DFT results

Compound & Space group & System & Method & Calculated E$_{gap}$ [eV] & expt. \\
\hline
MgSn$_{3}$ & Pm$\bar{3}$m, No. 221 & - & DFT-PBE & 0.00 & - \\
CsKSe & F$\bar{4}$3m, No. 216 & - & DFT-HSE06 & 2.72 & - \\
Mg$_{2}$ZnP$_{2}$ & P$\bar{3}$m1, No. 164 & - & DFT-r2SCAN & 1.10 & - \\
CdNiF$_{5}$ & P$\bar{1}$, No. 2 & - & r2SCAN+U & 1.38 & - \\
Tl$_{4}$InBr$_{5}$ & R$\bar{3}$m, No. 166 & - & DFT-HSE06 & 2.13 & - \\
LaThPSe$_{3}$ & P2$_{1}$/m, No. 11 & - & DFT-HSE06 & 0.26 & - \\
K$_{4}$BeAs$_{2}$ & R$\bar{3}$m, No. 166 & - & DFT-HSE06 & 1.53 & - \\
MgPt$_{3}$B & P$\bar{6}$2m, No. 189 & - & DFT-r2SCAN & 0.00 & - \\
KCrMoF$_{7}$ & Cm, No. 8 & - & r2SCAN+U & 2.70 & - \\
α-YSF & P4/nmm & - & DD-r2SCANH with spin-orbit coupling & 2.83 & - \\
Li2CeI6 & P-31m & - & DFT-HSE06 & 1.81 & - \\
Li$_{2}$PbCl$_{4}$ & I4/mmm, No. 139 & - & r2SCAN+rVV10 & 2.78 & - \\
K$_{2}$CrReO$_{6}$ & R3, No. 146 & - & r2SCAN+U & 1.43 & - \\
Rh2NiSn & Fm-3m & no spin & DFT-r2SCAN & 0.00 & - \\
CsCuHg$_{2}$Te$_{3}$ & P4$_{2}$/mmc, No. 131 & - & r2SCAN+rVV10 & 0.00 & - \\
potassium trichloride & C2/m, No. 12 & - & DFT-HSE06 & 3.46 & - \\
ZrTi3Ni12 & R-3m & - & DFT-r2SCAN & 0.00 & - \\
CsMgCd & P$\bar{4}$3m, No. 215 & - & DFT-r2SCAN & 0.00 & - \\
KCuF4 & I4/mcm & - & DFT-HSE06 & 4.24 & - \\
CdAl2Se4 & Fd-3m & - & DFT-r2SCAN & 2.04 & CdAl2Se4 (I-4): optical gap 2.95 eV (assuming a direct transition, at room temperature, by optical transmittance and reflectance, on a single crystal) \\
Föppl-structure lithium peroxide & - & - & DFT-HSE06 & 4.44 & optical gap 3.0 eV (powder, 295 K, UV/Vis diffuse reflectance) \\
Cs2NiFeO4 & Cmc21 & - & r2SCAN+U & 1.43 & - \\
NaSrBi & F$\bar{4}$3m, No. 216 & - & DFT-HSE06 & 1.44 & - \\
YNiGa$_{4}$ & Cmcm, No. 63 & - & DFT-r2SCAN & 0.00 & - \\
AgBa$_{2}$GaO$_{4}$ & P4/mmm, No. 123 & - & DFT-r2SCAN & 1.69 & - \\
sodium manganese dioxide & I4$_{1}$/amd, No. 141 & - & DFT-HSE06 & 3.49 & - \\
LiVTcO$_{4}$ & Cm, No. 8 & - & r2SCAN+U & 1.02 & - \\
BABF & P6$_{3}$/m, No. 176 & - & DFT-HSE06 & 8.30 & BaAl(BO3)F2 (P-62c): optical gap 7.52 eV (UV absorption edge) \\
K3Sc(O2)3 & R-3c & - & DD-r2SCANH & 6.57 & - \\
Sb$_{2}$Se$_{2}$S & R$\bar{3}$m, No. 166 & - & DFT-HSE06 & 0.31 & Sb2Se2S (alloy, Pnma): band gap 1.25 eV (nanostructure, optical absorption) \\
Ag2TaNbO6 & P21/c & - & DFT-HSE06 & 2.93 & - \\
BaSi$_{7}$P$_{10}$ & P1, No. 1 & - & DFT-r2SCAN & 1.01 & - \\